| crystal | space group | case | method | remark | ΔHf [eV/atom] | lab value |
|---|---|---|---|---|---|---|
| cubic GaN | - | - | PET-OMat-S (machine-learned potential) | doubtful: it includes the strain energy of another functional's geometry | -0.51 | GaN (P63mc): formation enthalpy -160 kJ/mol (298 K, thermochemical tables) |
| BiSb₃Se₂Te₄ | No. 8 | - | GGA-PBEsol | - | -0.18 | - |
| Li₄WO₄ | No. 87 | - | GGA-PBEsol | - | -1.99 | - |
| InAl₂Sb₃ | No. 8 | Cm configuration, 50% heteroatomic pairs | MACE-MPA-0 (machine-learned potential) | - | -0.14 | - |
| AgTaP₂ | No. 166 | - | GGA-PBEsol | - | -0.16 | - |
| LiLaMo2O8 | I-4 | - | GGA-PBEsol | - | -2.49 | - |
| Nb₂MnB₂ | No. 127 | - | r²SCAN | doubtful: it includes the strain energy of another functional's geometry | -0.62 | - |
| Al₂PCl | No. 166 | - | GGA-PBE | - | -0.30 | - |
| PbSnO3 | P4mm | - | revPBE | doubtful: it includes the strain energy of another functional's geometry | -1.15 | - |
| ordered In₀.₇₅Al₀.₂₅P₀.₂₅As₀.₇₅ | No. 6 | - | GGA-PBE | doubtful: it includes the strain energy of another functional's geometry | -0.30 | - |
| TlGa₂As₃ | No. 119 | - | LDA | - | -0.15 | - |
| InGaAlP₃ | No. 156 | - | revTPSS | - | -0.34 | - |